Simulation summary

Crystal, Space group, System, Theory, Remark, Result, experimental value
TiCs2BrI5, I4mm, -, PET-OMAD-S (machine-learned potential), -, E_f -1.36 eV per atom, -
IrSi2, Fm-3m, [001] axis strained uniaxially by +2.4%, DFT-r2SCAN, without LO-TO splitting, ω_max(Γ) 317 cm⁻¹, -
ordered SnS0.5Se0.5, R-3m, -, DFT-PBEsol, -, E_f -0.45 eV per atom, -
stishovite (silicon dioxide), P4_2/mnm, -, DFT (LDA), -, E_f -3.16 eV per atom, "formation enthalpy = -874.4 kJ/mol (stishovite, 298 K)"
TiSiC2, P3m1, at 9 GPa, r²SCANh, -, theoretical lowest direct band-gap energy E_dir 2.237 eV, -
PtSn3Se8, P-3m1, -, rev-vdW-DF2, -, E_f -0.35 eV per atom, -
PtSSe, -, 2D sheet, DFT (LDA), -, valence band maximum below the vacuum level 6.06 eV, -
cuprous aluminate, P4mm, -, DFT-PBE, without LO-TO splitting, ω_max(Γ) 788 cm⁻¹, "CuAlO2 (rhombohedral delafossite, R-3m): highest zone-centre phonon = 767.2 cm⁻¹ (Raman spectroscopy)"